r2SCAN+D3(BJ) run on YSc2InN4 (space group I-4m2), +1.5% biaxial strain in the (001) plane finished: calculated energy gap = 1.1 eV
PBEsol run on CoBr2 (cobalt bromide), 2D slab finished: workfunction = 5.7 eV
SCAN run on TiFe2BaO6 (space group R3), uniaxial strain ∥ [0001]: +2%, transverse dimensions constant finished: harmonic mean of the directional hole effective masses = 1.685 m_e, largest atomic spin magnetic moment = 3.963 μ_B
PET-MAD-S 1.6 (machine-learned potential) run on ZB indium phosphide finished: Vickers hardness (empirical model) = 4.507 GPa, polycrystalline longitudinal sound velocity = 4.707 km/s, transverse sound velocity v_t of the polycrystalline aggregate = 2.518 km/s, Debye temperature from elastic constants = 283.7 K; vs experimental value: microindentation hardness 540 kgf/mm², longitudinal speed of sound 5.13 km/s (zincblende, 300 K), transverse speed of sound 3.1 km/s, Debye temperature 321 K (zincblende, 0 K)
HSE06@PBE run on AlAsS2Se2 (space group P-4), +2% uniaxial strain along [110], other dimensions held finished: calculated minimum direct energy gap = 2.009 eV
MACE-MPA-0 (machine-learned potential) run on Ni5PtGe2Si4 (space group Pm) finished: softest optical mode frequency at q = 0 (negative if unstable) = 78.38 cm⁻¹
MACE-MPA-0 (machine-learned potential) run on LaTiO2Se (space group P4/mmm) finished: volume per atom = 16 A^3/atom
PBE run on MnP-type iron monophosphide, (010) biaxial strain, ε = -3% finished: unit-cell parameter a = 5.004 Å, unit-cell edge length b = 3.146 Å, length of lattice vector c = 5.598 Å, ρ_calc = 6.543 g/cm³, average nearest-neighbour interatomic distance = 2.192 Å, shortest P–neighbor distance in the first coordination shell = 2.192 Å; vs experimental value: FeP (orthorhombic MnP-type, Pnma): a = 5.203, b = 3.108, c = 5.802 Å (Pnma setting, powder X-ray diffraction, on the paper's own axes); unstrained FeP (Pnma): density 6.187 g/cm³ (X-ray)